Computed values

compound, symmetry, case, method, remark, result, experimental value
HfZrN2, P4/mmm, -, LAK, -, enthalpy of formation -1.81 eV/atom, -
rhombohedral LaCeH6, "R-3m, No. 166", (11-20) in-plane biaxial strain of +3%, PBE, -, c lattice constant 19.66 Å; mass per unit volume 5.428 g/cc; ⟨dNN⟩ 2.380 Å; shortest center-to-vertex distance in the Ce coordination polyhedron 2.384 Å; longest Ce bond length in the first coordination shell 2.438 Å; out-of-plane strain ε⊥ for the (11-20) orientation -1.257 %, -
rutile titanium dioxide, "P4_2/mnm, No. 136", (001) in-plane biaxial strain of +0.75%, PBEsol, -, volume per atom 10.4 A^3/atom, unstrained TiO2 (P42/mnm): volume 10.41 Å³/atom (diffraction)
PtS2, P-3m1, -, PBE+D3(BJ), -, unit cell dimension a 3.584 Å; c lattice constant 4.644 Å; mass per unit volume 8.329 g/cc; ⟨dNN⟩ 2.396 Å, "a = 3.54, c = 5.02 Å (CdI2 type (C6)), density 7.66 g/cm³ (298 K)"
cubic potassium hexabromoselenate, "Fm-3m, No. 225", uniaxial strain ε = -0.5% along [110], PBE0, -, calculated band-gap energy 3.11 eV, -
Cu2As2O7, C2/m, -, PBEsol, not the ground state, average DOS within approximately ±0.4 eV of the Fermi level 0.193 states/eV per atom; spin polarisation in the vicinity of the Fermi level -5.74 %; largest atomic spin magnetic moment 0.564 μ_B, -
Si2N2O, Cmc21, -, PBE, -, unit cell dimension a 8.966 Å; b 5.548 Å; c lattice constant 4.896 Å; mass per unit volume 2.733 g/cc; ⟨dNN⟩ 1.677 Å; shortest center-to-vertex distance in the O coordination polyhedron 1.639 Å, "a = 8.872, b = 5.492, c = 4.849 Å (diffraction, on the paper's own axes), density 2.8 g/cm³ (theoretical (fully dense) density)"
rhombohedral SnSi4C3Ge2, "R3m, No. 160", at p = 4 GPa, PET-MAD-S 1.6 (machine-learned potential), -, volume per atom 14.9 A^3/atom, -
tetragonal NaGa4, "I4/mmm, No. 139", uniaxial strain ε = +0.5% along [001], PBEsol, without LO-TO splitting, highest Γ-point phonon frequency 245 cm⁻¹, -
hexagonal VBC, "P-6m2, No. 187", in the unit cell of MoBC, PBEsol, -, average DOS within approximately ±0.2 eV of the Fermi level 0.687 states/eV per atom; average band velocity magnitude at EF 3.431 10⁵ m/s, -
zinc-blende gallium arsenide, "F-43m, No. 216", -, GW (G0W0@PBE), -, calculated lowest direct bandgap 0.964 eV, band gap 1.43 eV (zincblende)
rhombohedral Cs4MnNi3F12, "R-3m, No. 166", -, PBEsol+U, -, largest atomic spin magnetic moment 4.688 μ_B, -
rock-salt potassium hydride, -, -, AM05, -, calculated lowest direct bandgap 3.371 eV, -
rhombohedral LuCuH2F2, "R3m, No. 160", -, PBE+D3(BJ), -, reciprocal of the direction-averaged inverse hole effective mass 0.878 m_0, -
tetragonal Sc2InN3, "I4/mmm, No. 139", uniaxial strain ε = +1.5% along [110], r2SCAN, -, ⟨ε⊥⟩ -0.379 %, -
monoclinic Ta5NbRu6, "C2/m, No. 12", -, PBEsol, -, volume per atom 15.5 A^3/atom, -
monoclinic V3Mn3Sn2, "Pm, No. 6", -, SCAN, doubtful, average DOS within approximately ±0.2 eV of the Fermi level 0.697 states/eV per atom; spin polarisation in the vicinity of the Fermi level 5.14 %; largest atomic spin magnetic moment 2.914 μ_B, -
rhombohedral Li2BiNbO6, "R-3, No. 148", -, MACE-MPA-0 (machine-learned potential), -, lowest zone-center optical phonon frequency (negative if imaginary) 118.7 cm⁻¹, -
Al4PN3, P-43m, -, PET-OMAD-S (machine-learned potential), -, Voigt–Reuss–Hill shear modulus 71.84 GPa; Young's modulus (Voigt–Reuss–Hill average) 187.1 GPa; c11 216.7 GPa; c12 128.1 GPa; c44 99.37 GPa; ν_VRH 0.302, -
Be3CdO4, Pm, -, HSE06@PBE, -, calculated band-gap energy 3.40 eV, -
CdZn9, Amm2, -1.5% biaxial strain in the (001) plane, WC, "doubtful: the k-mesh, or the interpolation on it, may be too coarse", average DOS within approximately ±0.2 eV of the Fermi level 0.212 states/eV per atom, -
orthorhombic PtPdSi2, "Pmn2_1, No. 31", (001) in-plane biaxial strain of -1%, SevenNet-0 (machine-learned potential), -, volume per atom 15.1 A^3/atom, -
Al4PSb3, Pmm2, +2% biaxial strain in the (001) plane, PBEsol, -, longest Sb bond length in the first coordination shell 2.719 Å; out-of-plane strain ε⊥ for the (001) orientation -2.113 %, -
monoclinic ordered Zr0.5Ti0.5Si0.5Ge0.5, "Pm, No. 6", -, revPBE, -, average DOS within approximately ±0.2 eV of the Fermi level 0.280 states/eV per atom, -